## BaRhPdAl5 (Imm2)
r2SCAN results
mean atomic volume: 19.8 A^3/atom

## In4Au2Sc5 (Pbam, #55)
r2SCAN results
mean atomic volume: 21.3 A^3/atom

## GaCu4La (Cmmm, #65)
r2SCAN results
mean atomic volume: 16.1 A^3/atom

## Cu3Pd3Mg2 (Pmmm, #47)
r2SCAN results
mean atomic volume: 13.9 A^3/atom

## AgPd5As2 (Immm, #71)
r2SCAN results
mean atomic volume: 16.6 A^3/atom

## C17H16O5 (P-1, #2)
r2SCAN+rVV10 results
mean atomic volume: 9.0 A^3/atom

## Sn2InSc2 (P4/mbm, #127)
r2SCAN results
mean atomic volume: 23.9 A^3/atom

## full-Heusler MnCo2Sb
r2SCAN results
mean atomic volume: 13.3 A^3/atom

## WP4O12 (C2/c, #15)
r2SCAN+U results
mean atomic volume: 12.9 A^3/atom

## AgZr2N (Cmcm, #63)
r2SCAN results
mean atomic volume: 16.2 A^3/atom

## C7H12AgNO3S (C2, #5)
r2SCAN+rVV10 results
mean atomic volume: 9.9 A^3/atom

## Zr2CBi (R-3m, #166)
r2SCAN results
mean atomic volume: 19.0 A^3/atom

## SnMnHgCuSe4 (I-4, #82)
r2SCAN+rVV10 results
mean atomic volume: 26.1 A^3/atom

## CdCrBaH6 (P-6m2, #187)
r2SCAN results
mean atomic volume: 12.0 A^3/atom

## K2Os3VO12 (Cm)
r2SCAN results
mean atomic volume: 14.2 A^3/atom

## Cu9Mg2Dy (P63/mmc, #194)
r2SCAN results
mean atomic volume: 14.2 A^3/atom

## CuZr6P2 (P-62m, #189)
r2SCAN results
mean atomic volume: 18.9 A^3/atom

## ZnNa2GeS4 (I-4, #82)
r2SCAN results
mean atomic volume: 22.7 A^3/atom

## BiAg2NaO4 (P4/nmm, #129)
r2SCAN results
mean atomic volume: 15.4 A^3/atom

## Sn2CoF11 (Ibam, #72)
r2SCAN+U results
mean atomic volume: 13.1 A^3/atom

## Sm2H4S (R-3m, #166)
r2SCAN results
mean atomic volume: 12.9 A^3/atom

## UTeCl9 (P-1, #2)
r2SCAN+rVV10 results
mean atomic volume: 29.1 A^3/atom

## C3H7NO5 (P21/c, #14)
r2SCAN+rVV10 results
mean atomic volume: 8.1 A^3/atom
experiment: volume = 8.75 Å³/atom (295 K, diffraction)

## La6Si2N (P21/c, #14)
r2SCAN results
mean atomic volume: 29.4 A^3/atom

## AgAu4Zn15 (P4/mmm)
r2SCAN results
mean atomic volume: 14.8 A^3/atom

## Fe5Ta4Sc (P4/mmm, #123)
r2SCAN results
mean atomic volume: 14.6 A^3/atom

## SnPd2Te3 (P-3m1, #164)
r2SCAN+rVV10 results
mean atomic volume: 24.3 A^3/atom

## Zn2PbRb2S4 (C2/m, #12)
r2SCAN+rVV10 results
mean atomic volume: 25.6 A^3/atom

## ZnGa3Al4 (Pmna)
r2SCAN results
mean atomic volume: 16.2 A^3/atom

## Mg4IrAg3 (P4/mmm)
r2SCAN results
mean atomic volume: 17.1 A^3/atom

## Li3SbSe4 (I-42m, #121)
r2SCAN+rVV10 results
mean atomic volume: 24.8 A^3/atom

## Ga3Cu2Zr2 (Cmcm, #63)
r2SCAN results
mean atomic volume: 16.3 A^3/atom